At the r²SCAN level, PbBi2MgO8 in P-421m shows a net magnetic moment μ of 0.0 μB per atom. At the r2SCAN+U+rVV10 level, Cu3Mo2O9 in P-1 shows a net magnetic moment μ of 0.0 μB per atom. At the r²SCAN level, MoRh2Cu in C2/m shows a net magnetic moment μ of 0.0 μB per atom. At the HSE06 level, BiNbReO6 in R3 shows a net magnetic moment μ of 0.0 μB per atom. According to r2SCAN+rVV10, CuInAlTe4 in I-4 has a net magnetic moment μ of 0.0 μB per atom. At the r²SCAN level, Ba3N2 in C2/m shows a net magnetic moment μ of 0.0 μB per atom. At the r2SCAN+rVV10 level, CuZrSbO5 in P1 (remark: the magnetic order is undecided) shows a net magnetic moment μ of 0.0 μB per atom. According to PBEsol, Li7Sc8Cu8BeGa6Al in R3m has a net magnetic moment μ of 0.0 μB per atom. According to r²SCAN, Zr7B3 in P-6m2 has a net magnetic moment μ of 0.0 μB per atom. According to r²SCAN, BaCd2(AsO4)2 in R-3 has a net magnetic moment μ of 0.0 μB per atom. According to r²SCAN, Ga5TiO4 in P-1 has a net magnetic moment μ of 0.0 μB per atom. At the HSE06 level, CsMnTe2 in I-4m2 shows a net magnetic moment μ of 1.0 μB per atom. According to r²SCAN, Al3Si in Pmma has a net magnetic moment μ of 0.0 μB per atom. At the r²SCAN level, Cr5Te8 in P-3m1 shows a net magnetic moment μ of 1.1 μB per atom. Experiment gives CrTe1.6 (alloy, C2/m) a saturation moment per atom of 0.9231 μB (saturation magnetization). At the r2SCAN+U level, Co2GeO5 in R32 shows a net magnetic moment μ of 0.0 μB per atom. According to r²SCAN, TiSi in I41/amd has a net magnetic moment μ of 0.0 μB per atom.